First-principles data

compound; space group; system; expt.; functional; largest spin moment on one atom [μB]
VSnS4; P3m1, trigonal; (0001) in-plane biaxial strain of +0.5%; -; DFT (LDA); 1.005
TiNb3Ni12; Pmm2, orthorhombic; -; -; DFT-PBE; 0.000
cubic strontium nickel tungstate; -; -; Sr2NiWO6 (tetragonal B-site ordered double perovskite, I4/m): ordered moment 1.9 μB (for Ni, 1.5 K, neutron powder diffraction); LDA+U; 1.665
MnNiTi2O6; R3, rhombohedral; applied [11-20]–[0001] shear of +3.38%; -; PBEsol+U; 4.486